Formula	Symmetry	Functional	Remark	Result	measured
HfGeTe4	Pmn21	derived from a calculation of effective masses (r2SCAN on HSE06+D3's structure, without spin-orbit coupling)	-	average in-plane hole effective mass (r2SCAN) 0.51 mₑ	-
SrCd2Ge2	I4/mmm	r2SCAN with the coupling to phonons	-	r2SCAN Sommerfeld coefficient 11.61 mJ/(mol K²)	-
Ir₃TiB	Pm3̄m, cubic	r²SCAN	the magnetic order is undecided	net magnetization 0.00 μB/atom	-
ScLiO₂	I4₁/amd, tetragonal	r²SCAN	-	ΔEf -3.25 eV atom⁻¹	-
NaMgPt2	P4/mmm	phonons alone in PBEsol, at 300 K	-	electron mean free path λ (300 K) 31.3 nm	-
ordered Rb₀.₅Li₁.₅O	C2/m, monoclinic	r²SCAN	-	ΔEf -1.70 eV atom⁻¹	-
RbF2	I4/mmm	HSE06	-	net magnetization 0.00 μB/atom	-
RhLiH	P4/mmm, tetragonal	r²SCAN	-	ΔEf -0.22 eV atom⁻¹	-
Hg₃Ge₃Si₅O₁₇	C2, monoclinic	r²SCAN	-	net magnetization 0.00 μB/atom	-
ScBiF₆	R3̄, rhombohedral	HSE06	-	calculated band gap Eg 6.81 eV	-
Ti3IrBe3Si2	P-62m	r²SCAN	-	ΔEf -0.64 eV atom⁻¹	-
ScLuS₃	Pmmn, orthorhombic	HSE06	-	calculated Eg^dir 2.24 eV	-
PbTlI₃	Cmcm, orthorhombic	r²SCAN	-	ε∞ 6.15	-
SiTeSe	I2₁2₁2₁, orthorhombic	r2SCAN+rVV10	-	CBM effective mass 0.51 mₑ	-
AuCu3-type In₃Y	-	PBEsol, at 300 K with vibrations	-	finite-temperature volume V at 300 K (DFT-PBEsol, vibrations included) 24.18 Å3/atom	volume = 24.33 Å³/atom (diffraction)
AuAg₂I₃	C2, monoclinic	r²SCAN	-	calculated density 6.35 g/cm3; energy above the convex hull of competing phases 28 meV/atom; cohesive energy per atom 2.36 eV atom⁻¹	-